First-principles data

Formula & Symmetry & System & measured & Method & Remark & Result \\
\hline
hexagonal SiGe & P$\bar{6}$m2, #187 & - & - & GFN1-xTB (tight binding) & - & V/N 23 Å^3/atom \\
tetragonal Ge$_9$Si & I$\bar{4}$m2, #119 & -2.4% biaxial strain in the (001) plane & - & DFT-PBEsol & - & V/N 22 Å^3/atom \\
orthorhombic V$_3$B$_4$ & Immm, #71 & +0.8% biaxial strain in the (001) plane & V3B4 (Immm): a = 2.986, b = 3.03, c = 13.18 Å (diffraction, on the paper's own axes); unstrained V3B4 (Cr3B4 type, Immm): density = 5.35 g/cm³ & DFT-PBEsol & - & a-axis lattice constant 2.989 Å; lattice parameter b 3.039 Å; lattice parameter c 13.11 Å; mass density 5.469 g/cm^3; mean nearest-neighbor separation 1.953 Å; minimum first-shell coordination distance d$_{min}$ of B 1.724 Å \\
Sr2HfSnO6 & Fm-3m & - & - & DFT-PBEsol & doubtful & harmonic average of the effective mass of holes over crystal directions 1.157 m_e \\
trigonal HfSiO$_4$ & P$\bar{3}$m1, #164 & - & - & DFT-PBE & - & harmonic average of the effective mass of holes over crystal directions 1.374 m_e \\
FePtNi6 & Fm-3m & -3% uniaxial strain along [111] & - & DFT-PBEsol & - & near-Fermi-level density of states (DOS, window half-width ≈ 0.2 eV) 1.127 states/eV per atom; electron spin polarization in an energy window around E$_F$ -67.19 %; highest spin magnetic moment among all atomic sites 2.951 μ_B; strain energy E$_s$ 12.06 meV/atom; σ (uniaxial, tension positive) -11.59 GPa \\
tetragonal ZrHfSr$_2$O$_6$ & I4/m, #87 & - & - & DFT-PBE & - & V/N 14 Å^3/atom \\
K₂ZnSiH₈ & P3m1 & - & - & PBE+D3(BJ) & - & V/N 17 Å^3/atom \\
In$_6$TeS$_5$ & - & two-dimensional structure, +0.75% uniaxial strain along a shortest lattice vector & - & DFT-PBEsol & - & effective mass of electrons 0.22 m_e \\
rhombohedral KH$_3$F$_4$ & R$\bar{3}$c, #167 & +1.5% uniaxial strain along [1-100] & - & DFT-PBE & - & effective mass of electrons 0.61 m_e \\
MnMoB2 & I-4m2 & - & - & DFT-r2SCAN & - & near-Fermi-level density of states (DOS, window half-width ≈ 0.2 eV) 0.329 states/eV per atom; electron spin polarization in an energy window around E$_F$ -21.28 %; highest spin magnetic moment among all atomic sites 2.192 μ_B \\
tetragonal Fe$_4$STe$_3$ & I4mm, #107 & at 6 GPa & - & DFT (LDA) & - & calculated band gap 0.0 eV \\
orthorhombic SnTiPb$_2$O$_6$ & Pmm2, #25 & - & - & MACE-MPA-0 (machine-learned potential) & without LO-TO splitting & ω$_{max}$(Γ) 681 1/cm \\
vacancy-ordered double perovskite Rb$_2$SeBr$_6$ & - & - & - & DFT-PBEsol & - & Voigt–Reuss–Hill shear modulus 7.21 GPa; modulus of elasticity (Hill average) 18.40 GPa; elastic stiffness c11 20.55 GPa; elastic stiffness c12 10.34 GPa; elastic stiffness c44 9.08 GPa \\
orthorhombic VTiHf$_3$N$_5$ & Imm2, #44 & -1% uniaxial strain along [010] & - & DFT-PBE & doubtful & V/N 11 Å^3/atom \\
RhCo2Pt3 & P4/mmm & +1% uniaxial strain along [100] & - & DFT-PBE & - & near-Fermi-level density of states (DOS, window half-width ≈ 0.2 eV) 1.365 states/eV per atom; electron spin polarization in an energy window around E$_F$ -17.71 %; highest spin magnetic moment among all atomic sites 1.983 μ_B; strain energy E$_s$ 1.411 meV/atom; σ (uniaxial, tension positive) 3.034 GPa \\
InAlO3 & R32 & R32 order with 75% unlike pairs & - & DFT-PBE & - & a-axis lattice constant 5.238 Å; lattice parameter c 13.76 Å; mass density 5.784 g/cm^3; mean nearest-neighbor separation 1.991 Å \\
triclinic TlCsAs$_2$F$_{12}$ & P$\bar{1}$, #2 & - & - & DFT-PBEsol & without LO-TO splitting & ω$_{max}$(Γ) 671 1/cm \\
monoclinic V$_2$W$_2$S$_7$Se & Pm, #6 & - & - & PBE+D3(BJ) & - & mass density 6.209 g/cm^3; mean nearest-neighbor separation 2.384 Å; a-axis lattice constant 5.477 Å; lattice parameter b 3.164 Å; lattice parameter c 11.93 Å; cell angle beta (conventional cell) 90.02 ° \\
BrF3 & Cmc21 & +1% biaxial strain in the (001) plane, other dimensions held & - & PBE+D3(BJ) & - & calculated direct gap E$_g$,dir 2.292 eV \\
Mo & Im-3m & - & volume = 15.58 Å³/atom (diffraction) & DFT-PBEsol & - & V/N 15 Å^3/atom \\
Si3CGe2 & P3m1 & -1.5% biaxial strain in the (0001) plane & - & DFT-PBEsol & - & near-Fermi-level density of states (DOS, window half-width ≈ 0.2 eV) 0.175 states/eV per atom; strain energy E$_s$ 4.986 meV/atom; direction-averaged in-plane stress σ$_{ip}$ (positive for tension) -2.845 GPa \\
hexagonal FeScGe & P$\bar{6}$2m, #189 & +1% biaxial strain in the (10-10) plane & - & DFT (LDA) & - & calculated band gap 0.0 eV \\
rhombohedral SnCaSc$_2$O$_6$ & R3, #146 & - & - & MACE-MPA-0 (machine-learned potential) & - & V/N 13 Å^3/atom \\
trigonal Al$_3$Ga$_2$BN$_6$ & P3m1, #156 & - & - & DFT-PBE & - & harmonic average of the effective mass of holes over crystal directions 0.783 m_e \\
monoclinic Pd$_4$GeSi$_3$ & Pm, #6 & - & - & DFT-PBE & - & mass density 7.832 g/cm^3; mean nearest-neighbor separation 2.467 Å; a-axis lattice constant 5.668 Å; lattice parameter b 3.496 Å; lattice parameter c 6.233 Å; cell angle beta (conventional cell) 90.00 ° \\
orthorhombic Ni$_3$Pt$_3$Fe$_2$ & Pmm2, #25 & +2.4% biaxial strain in the (001) plane & - & DFT-PBEsol & - & net magnetization 1.2 μB per atom \\
hexagonal GaCuO$_2$ & P$\bar{6}$m2, #187 & - & - & DFT (LDA) & - & ΔE$_f$ -1.1 eV/atom \\
trigonal Hg$_3$S$_2$Se & P$\bar{3}$m1, #164 & - & - & DFT-PBE & - & lowest ω$_{opt}$(Γ) (< 0 if imaginary) -114.3 1/cm \\
orthorhombic tridymite (SiO$_2$) & C222$_1$, #20 & - & volume = 15.08 Å³/atom (diffraction) & DFT-PBE & - & V/N 16 Å^3/atom \\
tetragonal MnTiSr$_2$O$_6$ & P4/mmm, #123 & +1.5% shear strain between [110] and [001] & - & DFT (LDA) & not the ground state & mean nearest-neighbor separation 2.035 Å; minimum first-shell coordination distance d$_{min}$ of O 1.844 Å; longest O–X distance (X = first-shell neighbor) 1.939 Å \\
tetragonal ZrTiO$_4$ & P$\bar{4}$m2, #115 & at 3 GPa & - & WC & - & V/N 10 Å^3/atom \\